Calculated properties

* Rh3Ni3Ru2Al8 (P4/mmm, no. 123), biaxially strained by +1% in the (001) plane: SevenNet-0 (machine-learned potential) average volume per atom 13.2 Å³ per atom
* CuHf (Pm-3m, no. 221): LDA average volume per atom 15.8 Å³ per atom
* alpha-TiAu, biaxially strained by -2% in the (001) plane: LDA average volume per atom 15.9 Å³ per atom [observed: unstrained TiAu (Pm-3m): volume = 17.23 Å³/atom (diffraction)]
* Zr4N3 (R3m, no. 160), biaxially strained by -0.8% in the (0001) plane: MACE-MPA-0 (machine-learned potential) average volume per atom 13.9 Å³ per atom
* BeZnTe2 (Pm, no. 6), Pm chemical order, 50% hetero-pairs: MACE-MPA-0 (machine-learned potential) average volume per atom 26.4 Å³ per atom
* Sr2PtIn3Ga4 (P-4m2, no. 115): PET-OMat-S (machine-learned potential) average volume per atom 24.2 Å³ per atom
* Ge2Si (P6_3/mmc, no. 194): SevenNet-0 (machine-learned potential) average volume per atom 18.3 Å³ per atom
* GeBiSbTe4 (Cm, no. 8), biaxially strained by -2.4% in the (100) plane: r2SCAN+rVV10 average volume per atom 31.5 Å³ per atom
* CoGaAl (P4_2/mmc, no. 131), uniaxially strained by +3% along [001]: PBEsol average volume per atom 14.7 Å³ per atom
* Cr4Sn (I4/m, no. 87): PET-OMat-S (machine-learned potential) average volume per atom 13.2 Å³ per atom
* BaPb2Te3 (P-3m1, no. 164), biaxially strained by -0.5% in the (0001) plane: MACE-MPA-0 (machine-learned potential) average volume per atom 38.1 Å³ per atom
* Na3TeF (Pm-3m, no. 221), biaxially strained by +0.5% in the (001) plane: r2SCAN average volume per atom 20.4 Å³ per atom
* barium magnesium fluoride (BaMgF4) (Cmcm, no. 63): PBEsol average volume per atom 14.2 Å³ per atom [observed: BaMgF4 (Cmc21): volume = 14.50 Å³/atom (200 K, diffraction)]
* GaBN2 (R3m, no. 160): optB88-vdW average volume per atom 8.9 Å³ per atom
* CrAg3 (I4/mmm, no. 139): r2SCAN average volume per atom 17.1 Å³ per atom
* Al2PSb (I-42d, no. 122), uniaxially strained by -2.4% along [100]: r2SCAN average volume per atom 24.3 Å³ per atom
* Cd3Zn2STe4 (Cm, no. 8), under 3 GPa: r2SCAN average volume per atom 28.6 Å³ per atom
* V7Rh (I4/mmm, no. 139), biaxially strained by -3% in the (001) plane: r2SCAN average volume per atom 12.8 Å³ per atom
* Hg7S2Te5 (R3m, no. 160), under 0.5 GPa: PBEsol average volume per atom 31.6 Å³ per atom
* Ag4AlGa3Te8 (C2, no. 5): SevenNet-l3i5 (machine-learned potential) average volume per atom 31.7 Å³ per atom
* Pb3Te4 (C2/m, no. 12): MACE-MPA-0 (machine-learned potential) average volume per atom 36.2 Å³ per atom
* K2SrMnV2O8 (P-3m1, no. 164): PBEsol average volume per atom 13.9 Å³ per atom
* PbSnTe2 (P4/mmm, no. 123), biaxially strained by -1.5% in the (001) plane: MS-PBEl average volume per atom 32.2 Å³ per atom
* CuAl2-type iron distannide, biaxially strained by -2.4% in the (001) plane: PBEsol average volume per atom 17.5 Å³ per atom [observed: unstrained FeSn2 (I4/mcm): volume = 18.97 Å³/atom (diffraction)]
* BST50 (BaSrTi2O6) (Pmm2, no. 25): PBEsol average volume per atom 12.2 Å³ per atom
* W2SnS6 (P3m1, no. 156), biaxially strained by -1% in the (0001) plane: r2SCAN+D3(BJ) average volume per atom 19.1 Å³ per atom
* Pt2AgAuGa4 (Pm, no. 6): MACE-MPA-0 (machine-learned potential) average volume per atom 17.5 Å³ per atom
* Ag5F4I (I4/m, no. 87): HSE06 average volume per atom 18.0 Å³ per atom
* K2Sb2SSe3 (P1, no. 1), under 2 GPa: SevenNet-l3i5 (machine-learned potential) average volume per atom 30.0 Å³ per atom
* Al5AgSeS7 (R3m): PBEsol average volume per atom 18.6 Å³ per atom
* uranyl chloride (UO2Cl2) (R-3m, no. 166): r2SCAN+D3(BJ) average volume per atom 19.6 Å³ per atom [observed: UO2Cl2 (Pnma): volume = 20.99 Å³/atom (diffraction)]
* Ta12FeOs3 (I4/mmm, no. 139): r2SCAN average volume per atom 16.8 Å³ per atom